[DFT (r2SCAN)] half-Heusler ZrNiGe (space group F-43m), temperature: 300: lattice contribution to the c-axis thermal conductivity at 300 K from Boltzmann transport theory at the r2SCAN level = 20.52 W/m·K, r2SCAN isotope effect P = (κ_pure − κ_nat)/κ_nat on the lattice thermal conductivity at 300 K = 19.1 %
[DFT (r2SCAN)] Pb₄Lu₂O₇ (space group P2₁): B0 = 28 GPa
[r2SCAN+rVV10] V2O5 (space group Cc): modulus of rigidity (G) = 31 GPa, Young's modulus = 74 GPa
[r2SCAN, with independent particles] Sc₂ZrRu₃ (space group P4/mmm): imaginary refractive index k of the film at 365 nm = 2.46, film refractive index at 365 nm = 3.73
[DFT (r2SCAN)] TaV₂ Laves phase (space group Fd3̄m): modulus of rigidity (G) = 31 GPa, Young's modulus = 89 GPa; vs experimental value: shear modulus = 47.8 GPa (10 K, resonant ultrasound spectroscopy); TaV2 (alloy, Im-3m): Young's modulus = 143.8 GPa (295 K, resonant ultrasound spectroscopy)
[DFT-PBEsol] Ti₃B₂C₂ (space group R3̄m), (101̄7) surface plane: work function φ = 4.4 eV
[DFT (r2SCAN)] Zr₂Nb (space group P3̄m1), (112̄0) surface plane: surface formation energy = 1.7 J m⁻²
[DFT (r2SCAN)] LaPb₃O (space group Cmcm): volume = 28 Å³/atom